DFT results

At the r2SCAN+rVV10 level, alpha-molybdenum ditelluride shows an exfoliation energy of 23.2 meV/Å², a depth of a free layer's highest filled level below the vacuum's of 5.08 eV, a net moment of a free layer of 0 μB per nm², a calculated excess of a free layer's least direct gap over its band gap of 0.00 eV and a calculated excess of a free layer's band gap over the crystal's of 0.30 eV.
At the DFT-r2SCAN level, SrTh4(AsO4)6 (P1) shows a density of 5.85 g/cm³, an energy above competing phases of -17 meV/atom and a cohesive energy of 5.66 eV/atom.
According to learned potential, on a structure that it relaxed and DFT didn't, the IrSn2 (111) surface (Fm-3m) has an adsorption energy of CO by a learned potential, on a structure that it relaxed and DFT didn't of -1.12 eV.
At the DFT-r2SCAN level, Al3C3Cr (P63/mmc) shows a volume of 11 Å³ per atom.
According to DFT-r2SCAN, the GeHfIr (210) surface (Pnma) has a work function of 4.4 eV.
According to DFT-r2SCAN, the La2Ru2Tm3 (10-1) surface (C2/c) has a surface energy of 1.0 J/m².
At the DFT-r2SCAN level, AuCu4Th (F-43m) shows a calculated band gap of 0.0 eV.
According to DFT-HSE06, Lu2Si2O7 (C2/m) has a calculated least direct gap of 6.52 eV. Experiment gives it an optical gap of 7.15 eV (10 K, exciton peak in synchrotron VUV luminescence excitation).